Computed values

In4PAs2Sb (No. 156), P3m1 order with 10% unlike pairs / r2SCAN meta-GGA / mass per unit volume 5.376 g cm⁻³ / mean distance to the closest neighbouring atom 2.643 Å / lattice parameter a 4.352 Å / unit-cell parameter c 28.69 Å
C15 HfNi2 (No. 227) / DFT (PBE) / mass per unit volume 11.85 g cm⁻³ / mean distance to the closest neighbouring atom 2.588 Å / lattice parameter a 6.922 Å / average nearest-neighbor distance at the 16-coordinate Hf site 2.902 Å [lab value: a = 6.906 Å (diffraction)]
LaAu3GeAl (No. 10) / DFT (PBE) / mass per unit volume 11.11 g cm⁻³ / mean distance to the closest neighbouring atom 2.802 Å / lattice parameter a 5.495 Å / unit-cell parameter b 4.537 Å / unit-cell parameter c 5.539 Å / cell angle beta (conventional cell) 116.1 °
Mg3As2O8 (No. 14) / DFT (PBE) / mass per unit volume 3.234 g cm⁻³ / mean distance to the closest neighbouring atom 1.785 Å / lattice parameter a 5.368 Å / unit-cell parameter b 8.470 Å / unit-cell parameter c 9.136 Å / cell angle beta (conventional cell) 119.9 °
SrMnIn2 (I4/mmm) / DFT (PBE) (remark: not the ground state) / mass per unit volume 5.584 g cm⁻³ / mean distance to the closest neighbouring atom 3.111 Å / lattice parameter a 4.805 Å / unit-cell parameter c 19.18 Å / average nearest-neighbor distance at the 4-coordinate In site 3.121 Å
antiperovskite Ti3InC / DFT (PBEsol) / mass per unit volume 6.069 g cm⁻³ / mean distance to the closest neighbouring atom 2.273 Å / lattice parameter a 4.198 Å / average nearest-neighbor distance at the 12-coordinate In site 2.969 Å [lab value: a = 4.207 Å (perovskite, carbon content approximate)]
B2 MgY (Pm-3m) / DFT (PBEsol) / mass per unit volume 3.542 g cm⁻³ / mean distance to the closest neighbouring atom 3.255 Å / lattice parameter a 3.758 Å / average nearest-neighbor distance at the 8-coordinate Y site 3.255 Å [lab value: a = 3.789 Å (diffraction)]
CsSb2 (No. 227) / DFT (PBEsol) / mass per unit volume 6.196 g cm⁻³ / mean distance to the closest neighbouring atom 3.481 Å / lattice parameter a 9.311 Å / average nearest-neighbor distance at the 16-coordinate Cs site 3.903 Å
PbSnI4 (C2/m) / rev-vdW-DF2 / mass per unit volume 5.466 g cm⁻³ / mean distance to the closest neighbouring atom 3.214 Å / lattice parameter a 14.46 Å / unit-cell parameter b 4.535 Å / unit-cell parameter c 7.853 Å / cell angle beta (conventional cell) 100.4 °
LuCo3P2 (No. 191) / DFT (PBE) / mass per unit volume 8.899 g cm⁻³ / mean distance to the closest neighbouring atom 2.374 Å / lattice parameter a 5.094 Å / unit-cell parameter c 3.435 Å / average nearest-neighbor distance at the 18-coordinate Lu site 3.028 Å
MnAg3 (No. 25) / DFT (PBEsol) / mass per unit volume 9.729 g cm⁻³ / mean distance to the closest neighbouring atom 2.814 Å / lattice parameter a 2.828 Å / unit-cell parameter b 4.655 Å / unit-cell parameter c 4.909 Å / average nearest-neighbor distance at the 12-coordinate Mn site 2.835 Å
Sc5NiN6 (No. 164) / DFT (PBEsol) / mass per unit volume 4.833 g cm⁻³ / mean distance to the closest neighbouring atom 2.180 Å / lattice parameter a 3.137 Å / unit-cell parameter c 14.81 Å / average nearest-neighbor distance at the 6-coordinate Ni site 2.068 Å
Al2RuFeO6 (No. 12) / r2SCAN meta-GGA / mass per unit volume 4.197 g cm⁻³ / mean distance to the closest neighbouring atom 1.876 Å / lattice parameter a 6.180 Å / unit-cell parameter b 5.049 Å / unit-cell parameter c 7.795 Å / cell angle beta (conventional cell) 93.36 °
CdIn2SiO6 (No. 87) / DFT-LDA / mass per unit volume 7.037 g cm⁻³ / mean distance to the closest neighbouring atom 1.868 Å / lattice parameter a 5.493 Å / unit-cell parameter c 7.290 Å / average nearest-neighbor distance at the 6-coordinate Cd site 2.211 Å
V2HfSi (No. 225), +2% uniaxial strain along [001] / DFT (PBEsol) (remark: doubtful) / mass per unit volume 8.887 g cm⁻³ / mean distance to the closest neighbouring atom 2.656 Å / shortest V–neighbor distance in the first coordination shell 2.656 Å / largest V–ligand distance in the first coordination shell 2.656 Å / average strain perpendicular to the loading direction -0.889 %
Na2TaNbO6 (No. 123) / DFT (PBE) / mass per unit volume 5.488 g cm⁻³ / mean distance to the closest neighbouring atom 2.152 Å / lattice parameter a 5.625 Å / unit-cell parameter c 3.977 Å / average nearest-neighbor distance at the 12-coordinate Na site 2.812 Å